Computed values

At the DFT-PBE level, WNbS₄ in P-6m2 (+1.5% (0001) biaxial strain) shows a mean density of states in a window of roughly ±0.2 eV centred on E_F of 0.440 states/eV per atom. At the DFT-PBE level, wurtzite InSb in P6₃mc shows a cell volume per atom of 37 Å3/atom. In the lab, InSb (F-43m) shows a volume of 34.12 Å³/atom (diffraction). At the WC level, NbTa₂P₃ in Ima2 shows a cell volume per atom of 18 Å3/atom. According to DFT (LDA), ZnCaGeAs₂ in P-6m2 has a mean density of states in a window of roughly ±0.2 eV centred on E_F of 0.071 states/eV per atom. At the DFT-PBEsol level, GaMn₃N in Pm-3m (FM ordering) shows a magnetization M of 0.6 μB/atom. According to DFT-PBE, Bi₂Mg₂Ba in P-3m1 (cell parameters taken from BaMg₂Sb₂) has a Hill shear modulus of 22.87 GPa, an aggregate Young's modulus Y (VRH) of 57.77 GPa, a C11 of 72.23 GPa, a C12 of 26.23 GPa and a C13 of 25.64 GPa. According to PET-OMat-S (machine-learned potential), ReMn2Cu3Al6 in C2/m (+4.5% uniaxial strain along [001]) has an energy difference ΔE with respect to the unstrained lattice of 7.490 meV atom⁻¹ and a uniaxial stress (+ tensile, − compressive) of 3.898 GPa. At the PBEsol0 level, HgCdTe2 in F-43m (remark: doubtful: it includes the strain energy of another functional's geometry) shows an energy relative to the P-4m2 ordering of -0.720 meV atom⁻¹. According to SevenNet-l3i5+D3(BJ) (machine-learned potential), In₂Sc₂YN₅ in R3m (-0.75% [1-100] uniaxial strain) has an energy difference ΔE with respect to the unstrained lattice of 0.585 meV atom⁻¹ and a uniaxial stress (+ tensile, − compressive) of -2.010 GPa. At the DFT-PBEsol level, FeCo3B4 in Pm shows a volumetric mass density of 7.538 g/cm³, an average nearest-neighbor distance of 1.957 angstrom, a lattice parameter a of 3.861 angstrom, a unit-cell edge length b of 3.035 angstrom, a lattice parameter c of 5.509 angstrom and a β (conventional cell) of 109.7 degrees. According to DFT-PBEsol, Co₃MgO₄ in P2/m (-3.6% [010] uniaxial strain) has a lattice parameter a of 3.076 angstrom, a unit-cell edge length b of 2.760 angstrom, a lattice parameter c of 8.325 angstrom, a volumetric mass density of 6.257 g/cm³, an average nearest-neighbor distance of 2.050 angstrom and a minimum first-shell distance around Mg of 2.066 angstrom. According to PET-MAD-S 1.6 (machine-learned potential), Ag₄NaCl₅ in C2/m has a Hill shear modulus of 8.58 GPa and an aggregate Young's modulus Y (VRH) of 24.12 GPa. According to DFT (r2SCAN), Ti₂YLaO₆ in P-3m1 has a largest on-site spin moment of 0.135 μB. According to DFT-PBE, Mg3CO in Cmme (at 8 GPa) has a mean density of states in a window of roughly ±0.2 eV centred on E_F of 0.090 states/eV per atom. At the DFT-PBE level, Tl₆TeO₆ in R-3 shows a cell volume per atom of 24 Å3/atom. According to DFT-PBE, BaMnSb2 in I4/mmm has a largest on-site spin moment of 3.770 μB. Measurements on it find an ordered moment of 3.95 μB (for Mn, at 4 K, by neutron diffraction, on a single crystal). At the DFT-PBEsol level, Sn₂Ag₃Ni₃ in Pmm2 (+1% (010) biaxial strain) shows a lattice parameter a of 4.477 angstrom, a unit-cell edge length b of 5.603 angstrom, a lattice parameter c of 4.897 angstrom, a volumetric mass density of 9.963 g/cm³, an average nearest-neighbor distance of 2.704 angstrom and a minimum first-shell distance around Ni of 2.625 angstrom. At the DFT-PBE level, AgNaBr₂ in P3m1 shows a theoretical min. direct gap of 1.699 eV. According to DFT-PBEsol, NbTaC₂ in R-3m (-2.25% [1-100] uniaxial strain) has a cell volume per atom of 11 Å3/atom. According to rev-vdW-DF2, WMoSeTe3 in P3m1 (+1% biaxial strain in the (0001) plane, other dimensions held) has a harmonic mean of the directional hole effective masses of 1.355 m_0, an energy difference ΔE with respect to the unstrained lattice of 2.390 meV atom⁻¹ and a mean in-plane normal stress in the tension-positive convention of 1.647 GPa. According to PBE+D3, orthorhombic In₂Ba₂O₅ has a formation energy from the elements of -2.1 eV per atom. At the DFT-PBE level, NiCoFeMn in Amm2 (cell parameters taken from MnFeCoPd) shows a magnetization M of 2.3 μB/atom. Experimentally, unstrained NiCoFeMn (fcc, Fm-3m) has a saturation moment per atom of 0.19 μB (as-cast, not at 0 K). According to PBE0@PBE, MgZn2O3 in Cmc21 (-3% uniaxial strain along [010]) has a theoretical band gap of 4.0 eV. When MgZn2O3 (alloy, P63mc) is measured, the band gap is 3.99 eV (film, optical transmission). According to DFT-PBE, Sn₂PtCoBa in P4/nmm has a largest on-site spin moment of 0.770 μB.